Ag2Pt (I4/mmm) | DFT (PBE) | N(E) within ~0.2 eV of E_F 0.422 states/eV per atom | Fermi-surface average of v_F 8.082 10⁵ m/s | direction-averaged Drude plasma frequency 7.023 eV | Drude ħω_p (ab-plane component) 7.470 eV | Drude plasma energy ħω_p along the c axis 6.031 eV | ρ × λ (directional average) 9.174 10⁻¹⁶ Ω m²
Ga8PAs6Sb (Pmm2), under biaxial strain of +1% in the (001) plane | GFN1-xTB (tight binding) | E_strain 1.176 meV atom⁻¹ | mean biaxial stress (tension positive) 0.769 GPa
Ga3InP4 (R3m), under biaxial strain of -3% in the (0001) plane | DFT (PBEsol) | calculated bandgap energy 0.8 eV
Rb3PdVO4 (Cmcm) | r2SCAN meta-GGA | net magnetization 0.0 Bohr magnetons per atom
NaTaO3 (R3c) | DFT (PBEsol) (remark: doubtful) | nearest-neighbor distance averaged over all atoms 2.039 Å
Ni5Pt (Cmmm), ferromagnetic configuration | DFT (PBE) | unit cell dimension a 3.620 Å | cell parameter along the b axis 10.78 Å | unit cell dimension c 3.616 Å | mass per unit volume 11.50 g/cm³ | nearest-neighbor distance averaged over all atoms 2.509 Å
SnGeSi2O8 (Imm2) | SevenNet-0 (machine-learned potential) | volume 10 Å³ per atom
ilmenite-type ZnSnO3 (R-3) | DFT (PBEsol) | E_f -1.6 eV per atom
ZrTiO4 (C2/m), +1.5% biaxial strain in the (010) plane, other dimensions held | DFT (PBEsol) | calculated minimum direct energy gap 3.418 eV; vs expt.: unstrained ZrTiO4 (alloy, Pbcn): band gap 3.65 eV (diffuse reflectance at room temperature)
Al3Ga3PSb5 (P3m1) | DFT-LDA | unit cell dimension a 4.239 Å | unit cell dimension c 20.75 Å | mass per unit volume 4.780 g/cm³ | nearest-neighbor distance averaged over all atoms 2.563 Å
YN (P63/mmc) | r2SCAN meta-GGA | K_0 137 GPa
MoW2O9 (P4/mmm), at 4 GPa | r2SCAN meta-GGA | unit cell dimension a 3.784 Å | unit cell dimension c 11.35 Å | mass per unit volume 6.210 g/cm³ | nearest-neighbor distance averaged over all atoms 1.890 Å | minimum first-shell coordination distance d_min of W 1.892 Å | longest W–X distance (X = first-shell neighbor) 1.896 Å
Al2Hf8C3N3 (P3m1) | SCAN (remark: doubtful: it includes the strain energy of another functional's geometry) | E_f -1.3 eV per atom
AlInSc2N4 (P4/mmm) | GW (G0W0 from PBE) | calculated bandgap energy 1.8 eV
hexagonal CdCsBr3, +2% [11-20] uniaxial strain | DFT (PBE) (remark: without LO-TO splitting) | maximum zone-center phonon frequency (no LO-TO splitting) 167 cm^-1
Ba2YTaO6 (Fm-3m) | DFT (PBEsol) | volume 15 Å³ per atom
Al5P2As2Sb (R3m) | DFT-LDA | mass per unit volume 3.431 g/cm³ | nearest-neighbor distance averaged over all atoms 2.416 Å | unit cell dimension a 3.998 Å | unit cell dimension c 49.12 Å | average distance from the Al site to its 4 nearest neighbors 2.454 Å
Zr5CN4 (R-3m), at 4 GPa | PET-MAD-S 1.6 (machine-learned potential) | volume 12 Å³ per atom
B2 FeCo (Pm-3m) | DFT (PBE) | volume 12 Å³ per atom; vs expt.: volume 11.66 Å³/atom (diffraction)
vacancy-ordered double perovskite PtCs2I6, under biaxial strain of +2.4% in the (001) plane | DFT (PBEsol) | calculated minimum direct energy gap 0.405 eV; vs expt.: unstrained PtCs2I6 (Fm-3m): optical gap 1.3 eV (powder, UV-vis-NIR with integrating sphere)
NbHfC2 (P4/mmm), (001) in-plane biaxial strain of +4.5%, no out-of-plane cell relaxation | PET-OMat-S (machine-learned potential) | lowest zone-centre optic mode frequency (negative when imaginary) 155.7 cm^-1
Hf2S2SeTe, atomically thin sheet | DFT (PBEsol) (remark: doubtful) | N(E) within ~0.2 eV of E_F 0.109 states/eV per atom
CoLiCsF4 (P4/mmm), at 3 GPa | r2SCAN meta-GGA | volume 15 Å³ per atom
Sn2GeSi3N8 (Pm) | DFT (PBE) (remark: without LO-TO splitting) | maximum zone-center phonon frequency (no LO-TO splitting) 924 cm^-1
Cu2O (Pn-3m) | mBJ | calculated minimum direct energy gap 0.852 eV; vs expt.: band gap 2.17 eV (300 K, direct)
Al2ScLa3O9 (Cmmm) | DFT (PBEsol) | mass per unit volume 6.356 g/cm³ | nearest-neighbor distance averaged over all atoms 2.031 Å | unit cell dimension a 5.429 Å | cell parameter along the b axis 16.31 Å | unit cell dimension c 3.893 Å | average distance from the Sc site to its 6 nearest neighbors 2.002 Å
Al3GaSc2N6 (Cm) | DFT (PBEsol) | unit cell dimension a 11.66 Å | cell parameter along the b axis 3.254 Å | unit cell dimension c 7.646 Å | mass per unit volume 3.809 g/cm³ | nearest-neighbor distance averaged over all atoms 1.923 Å | lattice angle β of the conventional cell 102.8 °
Au3Ba2Sb3O8 (R32) | WC (remark: doubtful: it includes the strain energy of another functional's geometry) | E_f -1.1 eV per atom
NiFe (Pm-3m) | RPBE | net magnetization 1.8 Bohr magnetons per atom; vs expt.: Fe0.5Ni0.5 (alloy, Fm-3m): saturation moment per atom 1.69 μB (experimental value quoted from Swartzendruber et al.)
Ti2PbSrO6 (P4mm), P4mm site ordering, fraction of unlike pairs = 33% | DFT (PBEsol) | mass per unit volume 6.725 g/cm³ | nearest-neighbor distance averaged over all atoms 2.048 Å
TiHfSn2O6 (I4mm), at 12 GPa | DFT (PBEsol) | volume 12 Å³ per atom
TaSi2C3 (P3m1), under biaxial strain of -2.4% in the (0001) plane | r2SCAN meta-GGA | N(E) within ~0.4 eV of E_F 0.201 states/eV per atom | E_strain 21.09 meV atom⁻¹ | mean biaxial stress (tension positive) -12.46 GPa